SrSnS2 [P21/c] / r2SCAN+rVV10 shifted to the HSE06 gap / refractive index at long wavelengths 2.76 / electronic permittivity 7.61 / refractive index at 589 nm 3.38 / birefringence at long wavelengths 0.066 / birefringence at 589 nm 0.322 / onset of direct absorption at 1 per μm 2.04 eV
cubic EuGaF6 [No. 225] / r2SCAN shifted to the HSE06 gap / refractive index at long wavelengths 1.36 / electronic permittivity 1.85 / refractive index at 589 nm 1.37 / Abbe number 110 / onset of direct absorption at 1 per μm 5.24 eV / calculated onset above band gap 0.13 eV
tetragonal Fr3BeH5 [No. 140] / r2SCAN shifted to the HSE06 gap / refractive index at long wavelengths 1.79 / electronic permittivity 3.19 / refractive index at 589 nm 1.83 / birefringence at long wavelengths 0.013 / birefringence at 589 nm 0.016 / Abbe number 22
monoclinic Tl5IF4 [No. 12] / r2SCAN+rVV10 shifted to the HSE06 gap / refractive index at long wavelengths 2.29 / electronic permittivity 5.23 / refractive index at 589 nm 2.45 / birefringence at long wavelengths 0.201 / birefringence at 589 nm 0.271 / onset of direct absorption at 1 per μm 2.92 eV
LaTaON2 [P1] / r2SCAN shifted to the HSE06 gap / refractive index at long wavelengths 2.79 / electronic permittivity 7.78 / refractive index at 589 nm 3.05 / birefringence at long wavelengths 0.114 / birefringence at 589 nm 0.168 / onset of direct absorption at 1 per μm 2.58 eV
triclinic CaSn2O5 [No. 2] / r2SCAN shifted to the HSE06 gap / refractive index at long wavelengths 1.90 / electronic permittivity 3.62 / refractive index at 589 nm 1.94 / birefringence at long wavelengths 0.038 / birefringence at 589 nm 0.037 / Abbe number 29
SrBi2B4O10 [P-1] / r2SCAN shifted to the HSE06 gap+SOC / refractive index at long wavelengths 1.92 / electronic permittivity 3.68 / refractive index at 589 nm 1.97 / birefringence at long wavelengths 0.070 / birefringence at 589 nm 0.077 / Abbe number 27
NaTlNpBr6 [P-31c] / r2SCAN+rVV10 shifted to the HSE06 gap / refractive index at long wavelengths 1.92 / electronic permittivity 3.70 / refractive index at 589 nm 2.03 / birefringence at long wavelengths 0.001 / birefringence at 589 nm 0.007 / onset of direct absorption at 1 per μm 2.45 eV
monoclinic platinum triiodide [No. 15] / r2SCAN+rVV10 shifted to the HSE06 gap / refractive index at long wavelengths 3.56 / electronic permittivity 12.7 / refractive index at 589 nm 3.75 / birefringence at long wavelengths 0.635 / birefringence at 589 nm 0.433 / onset of direct absorption at 1 per μm 1.29 eV
cubic Sr2FeRuO6 [No. 225] / r2SCAN+U shifted to the HSE06 gap / refractive index at long wavelengths 2.47 / electronic permittivity 6.09 / refractive index at 589 nm 2.71 / onset of direct absorption at 1 per μm 2.82 eV / calculated onset above band gap 0.52 eV / onset of direct absorption at 10 per μm 2.95 eV
monoclinic Li4PaSe4 [No. 12] / r2SCAN shifted to the HSE06 gap / refractive index at long wavelengths 2.01 / electronic permittivity 4.04 / refractive index at 589 nm 2.08 / birefringence at long wavelengths 0.101 / birefringence at 589 nm 0.121 / onset of direct absorption at 1 per μm 2.93 eV
CIF3 [Cmce] / r2SCAN+rVV10 shifted to the HSE06 gap / refractive index at long wavelengths 1.66 / electronic permittivity 2.77 / refractive index at 589 nm 1.70 / birefringence at long wavelengths 0.189 / birefringence at 589 nm 0.213 / Abbe number 28
tetragonal Na2FeF6 [No. 139] / r2SCAN+U shifted to the HSE06 gap / refractive index at long wavelengths 1.63 / electronic permittivity 2.67 / refractive index at 589 nm 1.75 / birefringence at long wavelengths 0.132 / birefringence at 589 nm 0.204 / onset of direct absorption at 1 per μm 1.97 eV
cubic cobalt fluoride [No. 205] / r2SCAN+U shifted to the HSE06 gap / refractive index at long wavelengths 1.59 / electronic permittivity 2.52 / refractive index at 589 nm 1.60 / Abbe number 63 / onset of direct absorption at 1 per μm 5.21 eV / calculated onset above band gap 0.19 eV; vs experiment: CoF2 (P42/mnm): refractive index 1.547 (at 589 nm, along c); CoF2 (rutile, P42/mnm): electronic permittivity 2.25 (single crystal, in the basal plane, 300 K, infrared reflectivity)
tetragonal silver(II) sulfate [No. 82] / r2SCAN shifted to the HSE06 gap / refractive index at long wavelengths 2.13 / electronic permittivity 4.52 / refractive index at 589 nm 4.20 / birefringence at long wavelengths 0.368 / birefringence at 589 nm 1.415 / onset of direct absorption at 1 per μm 2.08 eV
northupite (Na3Mg(CO3)2Cl) / r2SCAN shifted to the HSE06 gap / refractive index at long wavelengths 1.53 / electronic permittivity 2.34 / refractive index at 589 nm 1.54 / Abbe number 63 / onset of direct absorption at 1 per μm 7.08 eV / calculated onset above band gap 1.03 eV; vs experiment: refractive index 1.5144 (northupite, single crystal, at 589 nm)